When an N atom (in C2H8NOSi; bonded to 2 C and Si) of the adsorbed product of the step O-SiH(NMe2)2* + H2O → O-SiH(NMe2)(OH)* + HNMe2 (earlier: SiH(NMe2)3 binds at O-H and loses NMe2 as HNMe2) on am-SiO₂ with a surface OH concentration of 4.1 per nm² (adsorbed at an areal density of 0.69/nm²) is calculated with PBEsol ΔSCF on r2SCAN+rVV10 geometries (remark: its lab check passed, but had no case like this; one small patch, and a learned potential made the glass; the surface is metastable, as it has a lower form; the product may have lower forms), the N 1s core-electron binding energy (CEBE) from the adsorbate-free substrate's vacuum level on a scale anchored to one measured line is 404.28 eV. When the etch step *AsH + HCl(g) → Cl (on 2 Ga) + *AsH-H (HCl splitting its H-Cl bond) on GaAs(100)-(2×2), ending in As dimers with one H each (1.28 nm² surface cell) is calculated with rev-vdW-DF2//r2SCAN+rVV10 (remark: not checked against measurements), the binding energy of the reactant on the surface before reaction (negative if bound) is -0.28 eV and the reaction energy referenced to the separated reactants is -0.69 eV. We ran r2SCAN on an In atom (bonded to 5 O; 2.90 Å from the defect) at interstitial H (charge +1; as a hydroxyl; nearest metals Zn at 2.2 Å, Ga at 2.4 Å, In at 2.5 Å, In at 2.8 Å and In at 2.9 Å) in a-In–Ga–Zn–O with cation ratio In:Ga:Zn = 5:1:3 (remark: such values missed their lab check, which had only other elements; a learned potential made the glass) and found that its ¹¹⁵In quadrupolar coupling constant C_Q is 205 MHz and its quadrupolar asymmetry parameter ηQ is 0.50. We ran r2SCAN+rVV10 on the etch step (*C)3Si(OH) + H2O(g) → (*C)2Si(OH)2 + *CH (H2O breaking the Si-C back bond) on OH-covered 4H-SiC(0001) (one OH on each outermost Si) (0.98 nm² surface cell) (remark: on the hexagonally stacked one of this polytype's two terraces; the saddle covers only a later part of the step) and found that its μ⊥(TS) − μ⊥(initial surface) per cell, positive toward the vacuum is 0.13 e Å. When a Tiᵢ center in monoclinic hafnium oxide (P2₁/c) (charge +1, spin 1/2, about Ci symmetry, nucleus: Ti with 6 O at 2.02 to 2.52 Å and 2 Hf at 2.51 Å, part of the defect and with the most spin) is calculated with HSE06 (remark: not checked against measurements), the CQ(⁴⁷Ti) is 90.2 MHz and the electric field gradient asymmetry parameter is 0.19. When Ti in place of Al in the a-Al₂O₃ stack between TiN(001) electrodes (2.0 Å from the electrode's outer plane at interface 1, at a site bonded to 4 O, 8.6×10¹³ per cm²) is calculated with LAK (remark: one site in one model; the defect moves or rebonds away from this site; includes a wider rearrangement of the stack; another form of the defect shifts it differently; only its sign was checked against measurements), the shift of the metal/oxide barrier for electrons (positive toward higher effective work function) is 0.60 eV. When an O atom (bonded to 4 Zn; 3.97 Å from the defect) at interstitial H (charge -1; as a hydroxyl; nearest metals Zn at 2.4 Å, Zn at 2.4 Å, Zn at 2.6 Å, Zn at 2.6 Å and Zn at 3.3 Å) in amorphous Ga-Zn oxide (Ga:Zn = 1:5) is calculated with r2SCAN (remark: such values missed their lab check; a learned potential made the glass; it may ionize in a larger cell; metals trap two of the electrons, and in HSE06 such forms are almost never as stable as charge +1; includes a lasting rearrangement of the glass; the sign means little, as η is near 1), the ¹⁷O quadrupole coupling constant (C_Q) is 2.26 MHz and the quadrupolar asymmetry parameter ηQ is 0.90. We ran r2SCAN+rVV10//rev-vdW-DF2 on loss of the cyclic CCHCHCHCH ligand from adsorbed Mo(cyclo-CCHCHCHCH) to the Mo(111) surface, leaving Mo* (remark: the same calculation in rev-vdW-DF2 missed its lab check; the saddle has no imaginary mode on a rigid slab) and found that its ETS − EIS, with the adsorbed reactant as initial state is 0.83 eV. We ran optB88-vdW//r2SCAN+rVV10 on the reaction [C5H7O2]* + WCl5 → Cl* + [C5H7O2]WCl4* at a full inhibitor layer of acetylacetone (enol) (bound by Hacac → C5H7O2* + ½ H2; 3.4 per nm²) on TiN(100) (clean surface) (1.78 nm² supercell) (remark: not checked against measurements; the adsorbed precursor is ionized, so this holds only at about one per cell) and found that its energy barrier with respect to the adsorbed state is 2.24 eV. When an In atom (neighbours O at 2.06, 2.08, 2.14 and 2.26 Å; nearest metal Zn at 2.99 Å; 3.03 Å from the defect) with the most spin in its sphere at an O vacancy holding one H (charge 0; as H on metal; the missing O was bonded to 1 In and 2 Zn; nearest metals Zn at 1.8 Å, Zn at 2.2 Å, Zn at 2.8 Å, In at 3.0 Å and Zn at 3.3 Å) in a-In–Ga–Zn–O with cation ratio In:Ga:Zn = 1:1:2 is calculated with HSE06 on r2SCAN geometries (remark: a learned potential made the glass; it may ionize in a larger cell; this form is never the stable one in HSE06), the site-projected s spin magnetisation (PAW sphere) is 0.094 electrons, the np↑ − np↓ within the atomic PAW sphere is 0.060 electrons and the d component of the site-projected spin magnetisation (PAW sphere) is 0.019 electrons. When the reaction HfCpCl3 → HfCl3* + C5H5* (HfCpCl3 = trichloro(cyclopentadienyl)hafnium) on clean TiSi₂(001) with the C54 structure (1.57 nm² supercell) is calculated with RPBE//r2SCAN+rVV10 (remark: r2SCAN+rVV10 missed its lab check on barriers; a higher saddle may lie on the way; includes a rearrangement of the surface; other bonds change too; the slab has a lower form), the energy barrier with respect to the adsorbed state is 0.56 eV. We ran HSE06-D3(BJ)//r2SCAN+rVV10 on the reaction Si-H* + SiCl4 → Si-SiCl3* + HCl (ligand exchange on a hydrogen-ended surface) on Si(111) with all top-layer Si atoms singly H-terminated (1.15 nm² supercell) (remark: not checked against measurements) and found that its reactant Ead (negative for exothermic adsorption) is -0.41 eV, its reaction energy after byproduct desorption, relative to the separated reactants is 0.24 eV, its energy of reaction ΔEr at the most favourable site studied (reactants and products both separated) is 0.18 eV, its net energy change for adsorption plus surface reaction, starting from separated reactants and excluding product desorption is 0.01 eV and its desorption energy of the gas-phase product is 0.23 eV. We ran a collision-limit estimate on r2SCAN-D4//PBE0-D3(BJ) on the gas-phase reaction NbCl4(SH) → NbCl4 + SH (remark: not checked against measurements) and found that its common logarithm of an upper bound on the high-pressure-limit rate constant in s⁻¹ at 200 °C is -7.1, its common logarithm of an upper bound on the high-pressure-limit rate constant in s⁻¹ at 300 °C is -2.7 and its common logarithm of an upper bound on the high-pressure-limit rate constant in s⁻¹ at 400 °C is 0.3. When gaseous OsO3F (name: fluorotrioxoosmium) is calculated with ωB97X-D3(BJ), the zero-point vibrational energy is 0.313 eV, the harmonic wavenumber of the lowest-frequency vibration is 160 cm⁻¹ and the highest harmonic frequency ω_max is 1080 cm⁻¹. When an O atom (neighbours Zn at 1.88 Å (which has 3 O), Zn at 1.98 Å (4 O), Zn at 2.05 Å (4 O), Zn at 2.12 Å (4 O); 2.34 Å from the defect) at an O vacancy (charge +2; the missing O was bonded to 2 In and 2 Zn; nearest metals Zn at 2.2 Å, In at 2.3 Å, In at 2.4 Å, Zn at 2.5 Å and Zn at 3.4 Å) in amorphous InGaZnO4 (1 eV broadening, energy scale calibrated to ZnO's measured peak) is calculated with r2SCAN with half a core hole (remark: not checked against measurements; a learned potential made the glass), the oxygen K-edge photoabsorption cross section at peak 1 of 3 is 1.18 Mb, the O K-edge XAS intensity at the top of peak 2 of 3 (as a cross section) is 0.96 Mb and the O K-edge absorption cross section at the 3rd of 3 peaks is 0.63 Mb. We ran r2SCAN+rVV10 on Ca-doped polar orthorhombic HfO₂ (Pca2₁) with Ca on 3.12% of cation sites and charge-compensating vacancies on 1.56% of O sites ((001) film, -1% biaxial strain, Hf₃₁CaO₆₃ SQS cell, homogeneous polarization switching via Pbcm with O crossing the cation planes) and found that its transition-state cell volume normalised by the number of cation sites is 32.37 Å³ and its calculated energy gap (at the transition state) is 3.70 eV. We ran ωB97M-V/SMD//B3LYP-D4 on the hydrolytic splitting of the silicon–oxygen bond of Si(OH)₃-OH with water as solvent (model with 3 extra explicit waters, reacting associatively in pure water) (remark: this method missed its lab check; in ωB97M-V/SMD it lies below a neighboring minimum, so is no barrier from that side) and found that its activation free energy from the separated reactants to the first transition state (Si–O bond formation) at 25 °C is 54.7 kJ mol⁻¹, its free energy of the second transition state (2 hydrogen transfers) with respect to the isolated reactants at 25 °C is 90.8 kJ mol⁻¹ and its relative free energy of TS3 (2 H transfers, 25 °C, isolated reactants = 0) is 90.9 kJ mol⁻¹. When Mg-doped polar orthorhombic ZrO₂ (Pca2₁) with Mg on 3.12% of cation sites and charge-compensating vacancies on 1.56% of O sites ((111)-oriented film at +2% biaxial strain, single Zr₃₁MgO₆₃ special quasirandom structure, lowest unconstrained polarization-switching path found for 32 formula units) is calculated with HSE06 on r2SCAN+rVV10 geometries (remark: not checked against measurements), the switching barrier Eb is 14.1 meV per formula unit. When the O_{S}–O_{S} complex in 2H-molybdenum disulfide (P6₃/mmc) (2H polytype, at the measured lattice, charge 0, atom: Mo with 2 O at 2.06 Å and 4 S at 2.40 Å, 2.1 Å from the defect) is calculated with HSE06 ΔSCF on r2SCAN geometries (remark: such values missed their lab check, which had only other elements), the Mo 3d binding energy shift with respect to the pristine bulk is 0.50 eV. When one Ru atom on free-standing pristine monolayer 1T-HfS2 is calculated with rev-vdW-DF2 on r2SCAN+rVV10 geometries (remark: the same calculation in r2SCAN+rVV10 missed its lab check), the Eb at the lowest-energy site, relative to the free atom (positive = bound) is 4.96 eV and the saddle-point energy for passing through, measured from the free-atom limit is -2.82 eV. When the reaction CH2CH* + O* → CH2C* + OH* on Cu(111) is calculated with optB88-vdW//rev-vdW-DF2 (remark: the same calculation in rev-vdW-DF2 missed its lab check), the ETS − EIS, with the reactants adsorbed separately as the initial state is 0.96 eV. We ran r2SCAN-D4//ωB97X-D3(BJ) on the gas-phase dissociation Zn(tBu) → Zn + tBu (remark: not checked against measurements) and found that its 0 K bond dissociation energy is 0.27 eV. We ran ωB97M-V//ωB97X-D3(BJ) on the ZrF₂Cl⁻ + F dissociation channel of electron attachment to an isolated ZrF₃Cl molecule (remark: not checked against measurements) and found that its thermochemical threshold at 0 K is 5.47 eV. We ran ωB97M-V//ωB97X-D3(BJ) on the gas-phase dissociation IrCp(CNMe)⁻ → IrCp + CNMe⁻ (as loosely held pieces) (CNMe: methyl isocyanide) (remark: not checked against measurements) and found that its ΔE_diss(0 K) is 4.30 eV. We ran harmonic transition-state theory on optB88-vdW//rev-vdW-DF2 on splitting of surface-bound Zn(C₂H₅)(acac) into Zn(C₂H₅)* and acac* at Ni(111) (acac: acetylacetonate) (remark: the same calculation in rev-vdW-DF2 missed its lab check on barriers; no saddle was found on the path) and found that its 200 °C forward rate constant, log10(k/s⁻¹) is 12.9, its 300 °C forward rate constant, log10(k/s⁻¹) is 13.0, its 400 °C forward rate constant, log10(k/s⁻¹) is 13.1, its log₁₀(k_−1/s⁻¹), reverse step, per site with θ = 1 for each reacting adsorbate, T = 300 °C is 12.1 and its log₁₀ of the surface reaction probability per collision from the gas phase at 300 °C is 0.0. When the reaction Nb-O + H2O → Nb-OH + H-O of one molecule with one Nb-O bond in non-crystalline Nb₂O₅ (breaking one 1.88 Å bond, chosen for its low saddle-point energy, between an attacked Nb with 5 O ligands and a leaving O linking 2 Nb at an angle of 99°) is calculated with PBE0-D3(BJ) on r2SCAN+rVV10 geometries (remark: a learned potential made the glass), the calculated Eg (Γ point, unreacted cell without the molecule) is 4.87 eV. We ran ωB97M-V//ωB97X-D3(BJ) on gaseous ZrH2Cl⁻ (anion of: chlorodihydridozirconium) (remark: a ground state's spin is unsure) and found that its spin multiplicity of the ground state is 3. When stannite Cu₂ZnGeTe₄ is calculated with r2SCAN (remark: without dispersion, so weakly bound layers or chains may lie too far apart), the unit-cell parameter a is 6.027 Å and the c-axis lattice parameter is 11.980 Å. When it is measured, a = 5.999, c = 11.918 Å (powder X-ray diffraction). When rutile palladium dioxide is calculated with rev-vdW-DF2 (remark: not checked against measurements; counts from a falsely ferromagnetic state of an element; has imaginary modes; open d shells are described poorly without a U), the heat of formation is -0.43 eV/atom. When F on O's site next to Mg on Al's site in alpha-Al2O3 (R-3c) (charge 0) is calculated with r2SCAN (remark: such values missed their lab check, which had only other elements), the initial-state Al 2p BE shift vs. pristine bulk (one atom, 2.4 Å from defect center) is 0.29 eV, the initial-state Al 2p BE shift vs. pristine bulk (one atom, 2.6 Å from defect center) is 0.37 eV, the initial-state Al 2p BE shift vs. pristine bulk (one atom, 2.8 Å from defect center) is 0.41 eV and the initial-state Al 2p BE shift vs. pristine bulk (one atom, 3.2 Å from defect center) is -0.18 eV. When HfO₂ with the monoclinic P21/c structure, Sb acceptors on 18.8% of the cation sublattice, O-site vacancies (4.69%) providing charge compensation (no applied stress, one SQS realization with cell contents Hf₂₆Sb₆O₆₁) is calculated with HSE06 (remark: not checked against measurements), the shortest pseudocubic lattice parameter is 5.149 Å, the intermediate pseudo-cubic cell parameter is 5.214 Å and the largest pseudocubic lattice parameter is 5.405 Å. When the Σ17 (223)[1-10] symmetric tilt grain boundary in CsCl-type RhAl is calculated with LAK + Landauer transport (remark: the same calculation in r2SCAN missed its lab check on pure metals' clean boundaries), the specific resistance is 3.34 fΩ m², the mean reflection coefficient for electrons is 57.7 % and the G/A (Landauer) is 0.1726 ×10¹⁵ S/m².